Calculated properties

## copper phosphide (Cu$_{3}$P) (P$\bar{3}$c1), neutral Cu monovacancy (next to 9 Cu and 3 P), 24-atom supercell, P-rich conditions
PET-MAD-S 1.6 (machine-learned potential) results
defect formation enthalpy ΔH$_{f}$: -0.11 eV

## cadmium manganese telluride (CdMnTe$_{2}$) (R3m), (11$\bar{2}$0) face, 4.6 Å slab
DFT-PBE results
remark: not the ground state
avg. NN distance r$_{NN}$: 2.706 angstrom
distance between the top and bottom atomic planes of the slab: 2.899 angstrom
closest atom–atom distance: 2.673 angstrom

## Co, (0001) film, about 14 Å thick
revPBE results
average DOS within approximately ±0.2 eV of the Fermi level: 0.876 states/eV per atom
spin polarization P close to the Fermi level: -64.78 %
largest single-site spin moment (m$_{max}$): 1.785 Bohr magnetons

## HfSSe (P3m1), ultrathin sheet, 2L
r²SCAN+rVV10 results
cleavage energy: 0.31 J m-2

## Pb4SnSe5 (R-3m)
DFT (LDA) results
formation energy per atom: -0.49 eV per atom

## (10$\bar{1}$0)-oriented dhcp Cu surface, 6.7 Å slab
DFT-PBE results
avg. NN distance r$_{NN}$: 2.527 angstrom
distance between the top and bottom atomic planes of the slab: 5.606 angstrom
closest atom–atom distance: 2.495 angstrom

## CrB4 (Immm), (110) surface, 9.6 Å film
BLYP results
remark: doubtful: it includes the strain energy of another functional's geometry
surface formation energy: 1.66 J m-2

## (110)-oriented Au surface (Fm$\bar{3}$m), 4.3 Å slab
DFT-PBE results
work function Φ: 5.20 eV
experiment: work function 5.37 eV (fcc, (110) face)

## titanium molybdenum nitride (TiMoN) (I4$_{1}$md), (110) face, 7.4 Å slab
PET-MAD-S 1.6 (machine-learned potential) results
surface formation energy: 3.21 J m-2

## La-Cu compound LaCu$_{2}$ (P6/mmm), (11$\bar{2}$0) face, 10.7 Å slab
DFT-PBEsol results
average DOS within approximately ±0.2 eV of the Fermi level: 0.803 states/eV per atom

## (110)-oriented Heusler Ni$_{2}$MnSn surface, 8.6 Å slab
DFT-PBE results
work function Φ: 4.41 eV

## Al-Cu compound AlCu (P4/mmm)
DFT-PBEsol results
a: 2.823 angstrom
unit cell dimension c: 10.31 angstrom
density: 5.487 g/cc
avg. NN distance r$_{NN}$: 2.559 angstrom
closest atom–atom distance: 2.476 angstrom
experiment: AlCu (body-centered orthorhombic): density 5.13 g/cm³

## sodium silver oxide (NaAgO) (I4/mmm), (110) face, 6.6 Å slab
DFT-PBEsol results
ionization energy: 3.98 eV

## SrNi2As2 (I4/mmm), (101) surface, 7.7 Å film
rVV10 results
calculated bandgap energy: 0.00 eV
experiment: bulk SrNi2As2 (I4/mmm): band gap 0 eV (a metal, no gap)

## Cu-Ag compound Cu$_{5}$Ag$_{3}$ (I4/mmm)
PET-MAD-S 1.6 (machine-learned potential) results
remark: doubtful: the cell and its end members may not have kept one structure
alloy formation energy referenced to the Fm$\bar{3}$m phases of silver and copper: 121.5 meV atom⁻¹

## cadmium chloride (CdCl$_{2}$) (R$\bar{3}$m), ultrathin sheet, 2L
DFT (LDA) results
E$_{vac}$ − E$_{CBM}$: 4.70 eV

## CaF2-type NiSi$_{2}$, Co substituting for Ni, 1 out of 16
AM05 results
remark: doubtful: it includes the strain energy of another functional's geometry
substitution energy E$_{sub}$: -0.71 eV

## bismuth antimonide (Bi$_{3}$Sb$_{5}$) (R3m), neutral antisite Sb on the Bi sublattice, 32-atom supercell, Bi-rich conditions
DFT-r2SCAN results
remark: doubtful: it includes the strain energy of another functional's geometry
defect formation enthalpy ΔH$_{f}$: 0.06 eV

## Ag-Ni-Sn compound Ag$_{2}$NiSn (P4/nmm)
DFT-PBEsol results
cell volume per atom: 16.1 Å³ per atom

## (100)-oriented AlB$_{2}$N$_{3}$ surface (I$\bar{4}$m2), 6.8 Å slab
DFT-PBEsol results
calculated bandgap energy: 1.37 eV

## alpha-PbF2 (Pnma), Ga substituting for Pb, 1 in 8
HSE06@PBE results
calculated largest gap near E$_{F}$: 2.787 eV
calculated E$_{gap}$ (HOMO-LUMO): 1.569 eV
net spin magnetization integrated over the cell: 1 Bohr magnetons
largest single-site spin moment (m$_{max}$): 0.333 Bohr magnetons
experiment: undoped PbF2 (cubic, Fm-3m): band gap 5.0 eV

## BaHCl, slab model of the (100) surface, approx. thickness 9 Å, Pb instead of the outermost Ba
RPBE results
ionization energy: 5.04 eV

## 4H-SnS$_{2}$ (P6$_{3}$mc), ultrathin sheet, 4L
PBE+D3(BJ) results
remark: doubtful
ionization energy: 6.60 eV
experiment: SnS2 (P-3m1): ionisation energy 6.44 eV (single crystal, 300 K, slight surface contamination, possible band bending, XPS)

## ZrSnS$_{2}$Se$_{2}$ (P2/m)
DFT-PBE results
remark: doubtful
average DOS within approximately ±0.4 eV of the Fermi level: 0.173 states/eV per atom

## W-Mo compound WMo$_{2}$ (Fmmm), (010) face, 6.7 Å slab
DFT-r2SCAN results
avg. NN distance r$_{NN}$: 2.674 angstrom
distance between the top and bottom atomic planes of the slab: 4.317 angstrom
closest atom–atom distance: 2.673 angstrom

## tungsten molybdenum nitride (W$_{2}$MoN$_{3}$) (P3m1), Sb substituting for Mo (site 2 of 2), 1 out of 8
DFT-PBE results
a: 2.949 angstrom
unit cell dimension c: 19.21 angstrom
average of the 4 shortest interatomic distances from the doping site: 2.420 angstrom
relative variation of the volume per atom: 1.730 %

## As2Se3 (C2/m)
DFT-PBE results
calculated minimum vertical band gap: 0.613 eV
experiment: As2Se3 (phase not stated): smallest direct gap 2.2 eV (single crystal, optical absorption and photoconduction)

## TaInSe2 (P-6m2), (11-20) surface, 8.5 Å film
SevenNet-l3i5 (machine-learned potential) results
surface formation energy: 0.71 J m-2

## ZrGe$_{2}$Si$_{3}$N$_{8}$ (Pm)
PW91 results
remark: doubtful: it includes the strain energy of another functional's geometry
mixing enthalpy with respect to Pm Ge$_{3}$Si$_{3}$N$_{8}$ and Pm Zr$_{3}$Si$_{3}$N$_{8}$: 24.87 meV atom⁻¹

## ThCr2Si2-type BaRu$_{2}$As$_{2}$, Si substituting for As, 1 out of 10
DFT-PBE results
a: 4.208 angstrom
unit cell dimension c: 12.18 angstrom
average of the 4 shortest interatomic distances from the doping site: 2.352 angstrom
relative variation of the volume per atom: -0.586 %

## hafnium zirconium hydride (HfZrH$_{4}$) (C2/m)
DFT-PBE results
average DOS within approximately ±0.4 eV of the Fermi level: 0.221 states/eV per atom

## TiAl2 (Cmmm), (100) surface, 3.9 Å film
DFT-PBEsol results
work function Φ: 4.22 eV